Simulation summary

We ran MEAM (force field) on hexagonal Co₇Ti [P6̄m2, no. 187] (+1.5% biaxial strain in the (0001) plane) and found that its cell volume per atom is 11.6 Å3/atom.

When tetragonal Nb₈Ru [I4/mmm, no. 139] (-1% uniaxial strain along [100]) is calculated with r²SCAN, the unit-cell parameter c is 3.281 Å, the mass per unit volume is 8.996 g/cm^3, the average nearest-neighbour interatomic distance is 2.793 Å, the shortest Nb–neighbor distance in the first coordination shell is 2.780 Å, the distance from niobium to the furthest atom in its first coordination sphere is 3.310 Å and the average lateral strain is 0.343 %.

When ZrO2 (P21/c) is measured, the volume is 11.72 Å³/atom (diffraction). We ran PBEsol on rutile-type ZrO2 [P42/mnm] and found that its cell volume per atom is 12.7 Å3/atom.

We ran rVV10 on triclinic C₃H₅N₉ [P1̄, no. 2] (+3% biaxial strain in the (001) plane, other dimensions held) (remark: doubtful) and found that its hole conductivity effective mass (directional harmonic mean) is 5.705 m0.